Simulation summary

In4GaAlP6 (space group Pm) by DFT (PBE) → D_calc 4.199 g/cm3, nearest-neighbor distance averaged over all atoms 2.467 Å, a-axis lattice constant 7.113 Å, unit cell dimension b 4.101 Å, unit cell dimension c 10.05 Å, lattice parameter β (conventional cell) 90.14 degrees
rutile TiO2(100) surface (space group P4_2/mnm, #136), film thickness 11.5 Å by DFT (PBEsol) → calculated band gap E_g 2.1 eV [measured: bulk TiO2 (rutile, P42/mnm): band gap = 3.0 eV (direct)]
InGaN2(11-20) surface (space group R3m, #160), film thickness 6.8 Å by HSE06@PBE → calculated band gap E_g 1.6 eV [measured: In0.5Ga0.5N (alloy, wurtzite, P63mc): band gap = 1.75 eV (film, 295 K, optical absorption)]
CoNiSi4(100) surface (space group C2/m, #12), film thickness 6.2 Å by DFT (PBEsol) → workfunction 5.1 eV
TaSbNbVO10 (space group Pm, #6) by revPBE (remark: doubtful: it includes the strain energy of another functional's geometry) → formation energy referenced to the Pm phases of Ta2NbVO10 and Sb2NbVO10 3.020 meV per atom
HfZrN2Cl2, substitutional indium on the zirconium site in a sheet, sublattice concentration 1/4 by DFT (PBE) (remark: doubtful) → conduction band minimum below the vacuum level 6.3 eV
SnGeSSe (space group Pm, #6), two-dimensional crystal, 2-layer by DFT-LDA (remark: doubtful) → conduction band minimum below the vacuum level 4.2 eV
9R Li (space group R-3m, #166), substitutional gold impurity (site 1 of 2), sublattice concentration 1/48 by r²SCAN+D3(BJ) → DOS near E_F (about ±0.4 eV) 0.419 states/eV per atom
NbAs2 (space group C2/m, #12) by DFT (PBE) → heat of formation -0.5 eV per atom
BaPtP (space group P2_13, #198), neutral oxygen interstitial defect, relative to the pure elements, supercell of 24 atoms by r2SCAN meta-GGA (remark: doubtful: it includes the strain energy of another functional's geometry) → E_f -2.8 eV
tetragonal BaTiO3, neutral titanium vacancy, relative to the pure elements, supercell of 30 atoms by DFT (PBEsol) → E_f 14.8 eV
MgSn5O6 (space group Cm, #8), two-dimensional crystal, 1-layer slab by MACE-MPA-0 (machine-learned potential) (remark: doubtful: it includes the strain energy of another functional's geometry) → heat of formation -1.5 eV per atom
WMoN(110) surface (space group P2/m, #10), film thickness 4.9 Å by r2SCAN meta-GGA (remark: doubtful) → DOS near E_F (about ±0.2 eV) 0.445 states/eV per atom
Cr2CN (space group P-3m1, #164) by WC → DOS near E_F (about ±0.2 eV) 0.894 states/eV per atom, spin polarisation in the vicinity of the Fermi level 38.51 %, largest atomic spin magnetic moment 0.894 Bohr magnetons
TiNbCo4 (space group F-43m), Sn substituting for Nb, 1 in 4 by DFT (PBEsol) → DOS near E_F (about ±0.4 eV) 1.425 states/eV per atom, spin polarisation in the vicinity of the Fermi level -12.12 %
2H-TaSe2, neutral tantalum vacancy, tantalum-rich, 24 atoms/cell by r²SCAN+D3(BJ) → E_f 4.3 eV
Ba3CaF4Cl4 (space group I4mm, #107), neutral chlorine vacancy (13-fold site), relative to the pure elements, supercell of 24 atoms by r²SCAN+D4 → E_f 5.0 eV
SrPd2As2(100) surface (space group I4/mmm, #139), film thickness 4.4 Å by DFT (PBE) → DOS near E_F (about ±0.2 eV) 0.451 states/eV per atom
PtPdGeSi (space group Pmn2_1, #31) by SevenNet-l3i5 (machine-learned potential) → atomic volume 16 Å³/atom
NbWSe4, sheet by r²SCAN+rVV10 → workfunction 5.5 eV
MgCuAl2 (space group Cmcm), Li substituting for Cu, 12.5% Li by PBE+D3 → DOS near E_F (about ±0.4 eV) 0.271 states/eV per atom
NbS2 (space group P42/mnm) by DFT (PBEsol) → atomic volume 20 Å³/atom
YMnAl(100) surface (space group P4/nmm, #129), film thickness 6.3 Å by r2SCAN meta-GGA → total magnetic moment per atom 0.9 μ_B/atom
MoSiC2(11-20) surface (space group P3m1, #156), film thickness 9.3 Å by r2SCAN meta-GGA → workfunction 4.5 eV
PtCuAl2 (space group P4/mmm, #123) by DFT (PBEsol) → stiffness matrix element C33 185.4 GPa, stiffness matrix element C44 93.58 GPa
graphite (C) (space group P6_3/mmc, #194), two-dimensional crystal, 3-layer by DFT-LDA (remark: doubtful) → workfunction 4.6 eV [measured: C (graphene, P63/mmc): work function = 4.5 eV (monolayer, UPS)]
Pb2Sn4Se3Te3 (space group P2/m, #10), substitutional bismuth on the lead site (next to 2 Se and 4 Te), sublattice concentration 1/4 by DFT (PBE) → ΔE_sub 0.9 eV
TaNbP2 (space group Cm, #8), neutral hydrogen interstitial defect, relative to the pure elements, supercell of 24 atoms by DFT (PBE) (remark: doubtful: it includes the strain energy of another functional's geometry) → E_f -0.1 eV
CdSiAs2(11-20) surface (space group R3m, #160), film thickness 8.2 Å by DFT (PBEsol) → surface energy per unit area 0.3 J m⁻²
c-Si by DFT (PBEsol) → Voigt–Reuss–Hill shear modulus 61.22 GPa, polycrystalline Young's modulus (Hill) 150.8 GPa, stiffness matrix element C11 156.2 GPa, stiffness matrix element C12 62.38 GPa, stiffness matrix element C44 73.18 GPa, ν (Hill average) 0.232 [measured: shear modulus = 65.97 GPa (298 K, quasi-isotropic), Young's modulus = 160 GPa (diamond), C11 = 165.6 GPa (cubic, single crystal), C12 = 63.9 GPa (diamond cubic, single crystal, 300 K, picosecond acoustics phonon imaging), C44 = 79 GPa (A4 (diamond), single crystal), Poisson's ratio = 0.27 (diamond, single crystal, 300 K)]
MgSnBi2 (space group R3m, #160), neutral bismuth vacancy (next to 3 Mg and 1 Sn), 28-site supercell by DFT (PBE) → DOS near E_F (about ±0.4 eV) 0.260 states/eV per atom
L10 PdPt(101) surface, film thickness 13.5 Å by r²SCAN+D3(BJ)-ATM → DOS near E_F (about ±0.2 eV) 1.815 states/eV per atom